Calculated properties

* In5PAsSb3 [Imm2]: PET-OMAD-S (machine-learned potential) energy of formation -0.10 eV/atom
* Ni2PtPd [P4/mmm]: RPA@PBEsol (remark: doubtful: it includes the strain energy of another functional's geometry) energy of formation -0.09 eV/atom
* beta-InSe [P63/mmc]: LDA+SOC calculated band gap 0.20 eV; vs observed: band gap = 1.27 eV (300 K, optical absorption)
* Ba3IrO6 [C2/m]: DFT (r2SCAN) (remark: not the ground state) lowest optical phonon at the zone centre (negative if imaginary) 71.51 cm⁻¹